Formula, Space group, System, Theory, Remark, Result, experiment
AgAuSr2, P4/mmm, -, PET-OMAD-S (machine-learned potential), -, Voigt–Reuss–Hill shear modulus 18.22 GPa; VRH Young's modulus 46.95 GPa; elastic stiffness constant C11 61.23 GPa; elastic stiffness constant C12 25.90 GPa; elastic stiffness constant C13 25.21 GPa; elastic stiffness constant C33 58.27 GPa, -
HgCd2Se2Te, P3m1, -, DFT-LDA, -, average volume per atom 29.9 Å³ per atom, -
CoInSn4, P4/mmm, -, GGA-PBEsol, -, lowest zone-centre optic mode frequency (negative when imaginary) 24.00 1/cm, -
Zr2SnSe3Te3, Cm, -, r2SCAN+rVV10, -, calculated density 5.828 g/cm3; nearest-neighbor distance averaged over all atoms 2.749 angstrom; lattice constant a 14.75 angstrom; unit-cell parameter b 3.872 angstrom; unit-cell parameter c 9.592 angstrom; angle between the a and c axes of the conventional cell 106.7 °, -
Ga2VTa, Pm, -, HSE, -, density of states within about 0.4 eV of the Fermi energy 0.243 states/eV per atom, -
Lu2PbF2, R-3m, -, r2SCAN+rVV10, -, average volume per atom 19.4 Å³ per atom, -
Sr2OS, R-3m, -, LAK, -, formation energy per atom -2.64 eV atom⁻¹, -
WO2, Fm-3m, at 5 GPa, WC, -, density of states within about 0.2 eV of the Fermi energy 1.421 states/eV per atom; mean carrier speed at the Fermi energy 2.112 10⁵ m/s, -
Cd2Ge2AsP3, C2, +2% uniaxial strain along [100], HSE, -, longest As–neighbour distance in the first coordination sphere 2.647 angstrom; mean strain normal to the load axis -0.575 %, -
full-Heusler Ru2VSi, -, at 10 GPa, r²SCAN, not the ground state, lattice constant a 5.834 angstrom; calculated density 9.408 g/cm3; nearest-neighbor distance averaged over all atoms 2.526 angstrom; distance from vanadium to the closest atom in its first coordination shell 2.526 angstrom; longest V–neighbour distance in the first coordination sphere 2.526 angstrom; (V − V_0)/V_0 -3.288 %, -
V5S4, I4/m, -, vdW-DF3-opt1, -, average volume per atom 13.8 Å³ per atom, volume = 14.47 Å³/atom (diffraction)
V2MgS6, C2/m, -, GGA-PBEsol, -, lowest zone-centre optic mode frequency (negative when imaginary) 77.55 1/cm, -
Ag4Br2I3Cl3, Cm, -, PBEsol+D3(BJ), -, density of states within about 0.4 eV of the Fermi energy 0.640 states/eV per atom, -
Ni2TaSi3, P-4m2, -, HISS, -, computed E_g 0.00 eV, -
AuBiF6, Fm-3m, -, r2SCAN+rVV10, "doubtful: a missing or small moment may come from starting with too little spin, or none", computed E_g 0.00 eV, -
BiCo4In4Sb3, P-43m, +2% uniaxial strain along [110], HSE, -, lowest zone-centre optic mode frequency (negative when imaginary) 58.93 1/cm, -
MgTiN2, Pmmn, -, r²SCAN, -, formation energy per atom -1.27 eV atom⁻¹, -
Mo4C3Si, Pmm2, -, HISS+SOC, -, computed E_g 0.00 eV, -
InVO4, Cmcm, +1.5% shear strain between [010] and [001], SCAN+rVV10, -, strain energy 0.380 meV atom⁻¹; shear stress σ_s 0.571 GPa, -
Ir2ZrCa, P4/mmm, -4.5% biaxial strain in the (001) plane, MACE-MPA-0 (machine-learned potential), -, strain energy 44.50 meV atom⁻¹; average in-plane stress (tensile positive) -8.065 GPa, -
Ba2Ag6SnPb, Amm2, -, GGA-PBEsol, -, "density of states within about 0.4 eV of the Fermi energy 0.452 states/eV per atom; Voigt–Reuss–Hill shear modulus 12.51 GPa; VRH Young's modulus 34.82 GPa; ω_max(Γ) of the simulation cell 178.8 1/cm; VRH Poisson's ratio 0.392; speed of sound (longitudinal, polycrystalline) 2.935 km s⁻¹", -
PtAu, R-3m, on the lattice of PtPd, BEEF-vdW, -, density of states within about 0.2 eV of the Fermi energy 0.565 states/eV per atom; mean carrier speed at the Fermi energy 6.621 10⁵ m/s, -
ZnIrLaY, F-43m, -, r²SCAN, -, calculated density 8.882 g/cm3; nearest-neighbor distance averaged over all atoms 3.089 angstrom; lattice constant a 7.133 angstrom; mean distance d_avg of the 8 nearest atoms from the La site 3.089 angstrom, -
TaNi6Sb, Cmmm, -, DFT-LDA, -, computed E_g 0.00 eV, -